Experimentally, As4S5 (P21/m) has a volume of 25.17 Å³/atom (diffraction). When uzonite (As$_{4}$S$_{5}$) is calculated with HSE06+D3, the volume is 23.7 Å³ per atom.
When In$_{6}$MoO$_{12}$ in R$\bar{3}$ is calculated with r²SCAN, the volume is 12.2 Å³ per atom.